[r²SCAN shifted to the HSE06 gap] Sm4O4Se3 [Amm2]: n_∞ = 2.67, electronic dielectric constant = 7.10, n(589 nm) = 3.26, optical birefringence (λ → ∞) = 1.103, Δn(589 nm) = 2.274, direct optical absorption onset E_onset at 1 μm⁻¹ = 2.34 eV
[r²SCAN shifted to the HSE06 gap] rubidium hydrogen sulfate [No. 7]: n_∞ = 1.51, electronic dielectric constant = 2.29, n(589 nm) = 1.52, optical birefringence (λ → ∞) = 0.022, Δn(589 nm) = 0.023, V_d = 87; vs expt.: RbHSO4 (phase not stated): refractive index = 1.473 (at 589 nm, orthorhombic)
[r²SCAN+U shifted to the HSE06 gap] KRa2Ni2F9 [R3m]: n_∞ = 1.57, electronic dielectric constant = 2.47, n(589 nm) = 1.58, optical birefringence (λ → ∞) = 0.004, Δn(589 nm) = 0.005, V_d = 81
[r²SCAN shifted to the HSE06 gap] buetschliite (K₂Ca(CO₃)₂): n_∞ = 1.58, electronic dielectric constant = 2.49, n(589 nm) = 1.59, optical birefringence (λ → ∞) = 0.141, Δn(589 nm) = 0.148, V_d = 67; vs expt.: refractive index = 1.453 (at 589 nm, along c)